Simulation summary

formula, symmetry, system, functional, atomic volume [A^3/atom], lab value
SiSn, "P6_3mc, #186", -, GFN1-xTB (tight binding), 27.5, -
PbSnHf2O6, P4/mmm, at 6 GPa, DFT-PBEsol, 13.4, -
CdCl2-type nickel chloride, -, -, rev-vdW-DF2, 19.5, volume = 20.31 Å³/atom (diffraction)
InGaO3, "R3c, #161", "R3 ordered phase, 100% dissimilar pairs", SevenNet-l3i5+D3(BJ) (machine-learned potential), 11.3, InGaO3 (P63/mmc): volume = 11.42 Å³/atom (diffraction)
cubic lanthanum aluminate, "Pm-3m, #221", "ε_[001] = +3%, uniaxial", PET-OMat-S (machine-learned potential), 11.2, unstrained LaAlO3 (Pm-3m): volume = 11.11 Å³/atom (diffraction)
fluorite-type cobalt disilicide, -, 6 GPa, GFN1-xTB (tight binding), 13.3, CoSi2 (Fm-3m) at ambient pressure: volume = 12.87 Å³/atom (diffraction)
InGa2P3, "Imm2, #44", -, DFT-PBEsol, 21.7, -
VPtS2Se2, "P3m1, #156", -, PBE+D3(BJ), 19.4, -
InGaAl2N4, "P-6m2, #187", 2 GPa, DFT-r2SCAN, 11.4, -
TiSnNbSe6, "Cm, #8", -, PBE+D3(BJ), 22.5, -
Hf3Nb3C5, "Cm, #8", ε_biax = -1% in the (100) plane, MACE-MPA-0 (machine-learned potential), 12.7, -
ZrTaSiGe, "Pmm2, #25", ε_biax = -0.5% in the (010) plane, PET-OMat-S (machine-learned potential), 17.5, -
Y4PO4Cl, "P2/m, #10", -, DFT-PBE, 17.0, -
hexagonal close-packed palladium, -, -, PET-MAD-S 1.6 (machine-learned potential), 15.0, Pd (Fm-3m): volume = 14.71 Å³/atom (diffraction)
TiSSe, "Imm2, #44", -, PBE+D3(BJ), 19.7, -
Cd5Hg3Te8, "Pm, #6", "Pm ordered phase, 54% dissimilar pairs", DFT-r2SCAN, 35.4, -